Computed values

r²SCAN+rVV10 predicts that Ca(OH)Cl (space group P63mc) has a calculated energy gap of 6.1 eV.
r²SCAN gives ScMgGa$_{2}$ (space group Amm2, No. 38) a compression modulus of 70 GPa.
DFT-LDA predicts that SrCa$_{5}$O$_{6}$(10$\bar{1}$) (space group C2/m, No. 12) has a surface formation energy of 0.8 J m⁻².
r²SCAN+rVV10 gives the (11-2) surface of BiInS2 (space group P21/m) a surface formation energy of 0.5 J m⁻².
r²SCANh predicts that Sr$_{3}$B$_{2}$S$_{6}$ (space group C2/c, No. 15) has a formation energy of -1.6 eV per atom.
r²SCAN predicts that CaCu$_{4}$P$_{2}$(201) (space group P4$_{2}$/mnm, No. 136) has a work function of 4.2 eV.
r²SCAN predicts that Sc$_{6}$WO$_{12}$ (space group R$\bar{3}$, No. 148) has a volume per atom of 11 Å³/atom. In experiments on it, the volume is 11.64 Å³/atom (diffraction).
r²SCAN+rVV10 predicts that Cs$_{3}$AgTe$_{2}$ (space group R$\bar{3}$c, No. 167) has a total magnetic moment per atom of 0.0 μB per atom.
r²SCAN predicts that ZrFeSi$_{2}$ (space group Cmce, No. 64) has a formation energy of -0.6 eV per atom.
r²SCAN+U gives CoMn$_{2}$O$_{3}$ (space group P$\bar{3}$m1, No. 164) a volume per atom of 10 Å³/atom.
r²SCAN predicts that NaAl$_{5}$Ti$_{2}$O$_{12}$(010) (space group Pbam, No. 55) has a surface formation energy of 1.2 J m⁻².
r²SCAN predicts that Sc$_{16}$MnCu$_{32}$Ga$_{15}$ (space group Im$\bar{3}$m, No. 229) has a ρ of 6.92 g/cm3, a formation energy ΔE$_{cp}$ relative to the most competing phases of 30 meV per atom, a cohesion energy of 4.05 eV per atom and a DOS(E$_{F}$) of 0.35 per eV per atom.
the study of doping limits (r²SCAN, against HSE06's band edges) gives orthorhombic SrZrO$_{3}$ (space group Pnma, No. 62) an E$_{CBM}$ − E$_{pin}$ for n-type doping of -0.36 eV.
r²SCAN+rVV10 gives Sc$_{2}$InS(20$\bar{2}$1) (space group P6$_{3}$/mmc, No. 194) a surface formation energy of 1.2 J m⁻².
r²SCAN+rVV10 predicts that a neutral La vacancy in LaPdSb2 (space group P4/nmm) has a vacancy-induced Δμ$_{tot}$ of 0.00 μB.
r²SCAN predicts that CuBSeS (space group I2$_{1}$2$_{1}$2$_{1}$, No. 24) has a G of 60 GPa and a Young's modulus of 151 GPa.